{"formula": "Cu₂BaSe₂", "sg": "No. 164", "expt.": "Cu2BaSe2 (Pnma): band gap 1.8 eV (powder, 295 K, diffuse reflectance), band gap 1.63 eV (diffuse reflectance)", "xc": "HSE06", "calculated direct band gap [eV]": 1.61, "calculated SOC-corrected band gap [eV]": 1.57}
{"formula": "Mo₂ULi₂O₁₀", "sg": "No. 2", "xc": "HSE06", "calculated direct band gap [eV]": 4.63, "calculated SOC-corrected band gap [eV]": 4.30, "calculated SOC-corrected minimum direct gap [eV]": 4.31}
{"formula": "PuMg₂N₃", "sg": "No. 62", "xc": "HSE06", "calculated direct band gap [eV]": 2.53}
{"formula": "diopside (MgCaSi₂O₆)", "sg": "No. 15", "xc": "HSE06", "calculated direct band gap [eV]": 7.01, "calculated SOC-corrected band gap [eV]": 7.01}